Simulation summary

Q: What does PBE+D3(BJ) give for WSSe [Cm] (remark: doubtful)?
A: The electron band mass is 0.48 m_0.

Q: What does AM05 give for Zn5CdO6 [Cm] (+2.4% biaxial strain in the (100) plane)?
A: The electron band mass is 0.12 m_0.

Q: What does rev-vdW-DF2 give for Ti3NbO8 [C2/m] (remark: doubtful: it includes the strain energy of another functional's geometry)?
A: The ΔHf is -3.08 eV atom⁻¹.

Task: estimate the PBE result for AlFeLa2O6 [P4/mmm] (at 8 GPa).
Answer: electronic density of states near the Fermi level (within about 0.2 eV) 0.244 states/eV per atom and DOS spin polarization near EF -57.32 %

Q: What does PBEsol give for AlCu2LaO4 [C2/m] (at 10 GPa)?
A: The electron band mass is 0.51 m_0.

Task: estimate the HSE06 result for layered perovskite TiLaKO4 (+2% biaxial strain in the (001) plane).
Answer: computed band gap Eg 3.96 eV
In the lab, unstrained TiLaKO4 (P4/nmm) shows a band gap of 4.09 eV (powder).

Q: What does rSCAN give for Cu2Cd3MgO6 [P3m1]?
A: The electronic density of states near the Fermi level (within about 0.4 eV) is 0.278 states/eV per atom.

Task: estimate the HSEsol result for a 2D sheet of germanium(II) selenide (+3% biaxial strain in its plane).
Answer: computed band gap Eg 1.52 eV

Q: What does PBE give for TaNbAsP [Cm] (-0.75% biaxial strain in the (010) plane)?
A: The computed band gap Eg is 0.00 eV.

Q: What does HSE06@PBE give for a 2D sheet of bismuth(III) chloride (-2.4% biaxial strain in its plane)?
A: The computed band gap Eg is 4.42 eV.

Q: What does PET-MAD-S 1.6 (machine-learned potential) give for MoTi2ZrN4 [R3m] (+1.12% shear strain between [0001] and [1-100])?
A: The elastic strain energy is 0.666 meV per atom and the shearing stress is 1.928 GPa.

Task: estimate the r2SCAN result for ZrSe2 [P21/c].
Answer: computed band gap Eg 0.65 eV
In experiments on ZrSe2 (P-3m1), the band gap is 1.18 eV.

Q: What does PBE give for InSbPAs [Pmm2] (-0.75% biaxial strain in the (010) plane)?
A: The volume is 24.2 Å^3/atom.

Q: What does LDA give for rhombohedral Bi2Se3 [R-3m]?
A: The volume is 27.3 Å^3/atom.
Measurements on it find a volume of 28.38 Å³/atom (diffraction).

Task: estimate the PET-OMat-S (machine-learned potential) result for Ni2Pt2GeSi3 [Pm] (+1.6% biaxial strain in the (100) plane).
Answer: volume 14.4 Å^3/atom

Task: estimate the PBE result for Cd2SrSb2 [P-3m1].
Answer: lowest zone-centre optic mode frequency (negative when imaginary) 42.17 cm^-1

Task: estimate the RPBE result for MgMnO3 [I4/mcm].
Answer: largest atomic spin magnetic moment 2.476 μB
In experiments on MgMnO3 (R-3), the ordered moment is 2.527 μB (for Mn, 3 K, powder neutron diffraction).

Task: estimate the r2SCAN result for TaVGe4 [Pmc21] (+2% uniaxial strain along [001]).
Answer: distance from tantalum to the furthest atom in its first coordination sphere 2.932 angstrom and average Poisson strain -0.537 %

Task: estimate the PBE+D3(BJ) result for MnBi2Te4 [R-3m].
Answer: volume 30.5 Å^3/atom
As measured, it has a volume of 31.69 Å³/atom (diffraction).

Q: What does B3LYP give for ordered GeS1.5Se0.5 [P3m1] (remark: doubtful: the run may have ended in a false, metastable or unconverged electronic or spin state)?
A: The computed band gap Eg is 0.00 eV.

Task: estimate the r2SCAN result for KBaI3 [P4/mbm].
Answer: computed band gap Eg 3.91 eV

Q: What does PBEsol give for a 2D sheet of SnSSe?
A: The electron band mass is 0.33 m_0.

Task: estimate the PBEsol result for monoclinic lithium metaborate (-1.5% biaxial strain in the (001) plane).
Answer: electron band mass 0.63 m_0

Q: What does PBE give for InScY2N4 [R3m] (-1.2% biaxial strain in the (0001) plane)?
A: The computed minimum direct energy gap is 1.425 eV.